DFT results

Sc3Ga2N5 in C2/m was studied in PET-OMat-S (machine-learned potential), where its volume equals 10.9 Å³ per atom.
MgCdS2 in P3m1 was studied in r²SCAN, where its volume equals 24.0 Å³ per atom.
Within MACE-MPA-0 (machine-learned potential), Ta6CN2 in P312 is found to have a volume of 13.7 Å³ per atom.
orthorhombic tridymite (silica) in C222_1 was studied in MACE-MPA-0 (machine-learned potential), where its volume equals 15.8 Å³ per atom. When SiO2 (C2221) is measured, the volume is 15.08 Å³/atom (diffraction).
kesterite CZTSe in I-4 was studied in PET-OMAD-S+D3(BJ) (machine-learned potential), where its volume equals 21.9 Å³ per atom. When Cu2ZnSnSe4 (I-42m) is measured, the volume is 22.93 Å³/atom (diffraction).
Pt2GeSi in Pmc21 was studied in PET-OMat-S (machine-learned potential), where its volume equals 16.1 Å³ per atom.
GeSiO4 in C2 was studied in PBEsol, where its volume equals 16.5 Å³ per atom.
PtPdTe4 in P21/c was studied in PBE, where its volume equals 25.5 Å³ per atom.
Cd6Zn4S6TeSe3 in P1 was studied in PBEsol, where its volume equals 24.2 Å³ per atom.
AlBr3 in C2/m was studied in PET-OMAD-S+D3(BJ) (machine-learned potential), where its volume equals 25.3 Å³ per atom. In experiments on AlBr3 (P21/c), the volume is 34.16 Å³/atom (293 K, diffraction).
Within PBEsol, Ga3Bi3Al2O12 in R3 is found to have a volume of 12.4 Å³ per atom.
Pt2AgZn in P4/mmm was studied in PBE, where its volume equals 15.6 Å³ per atom.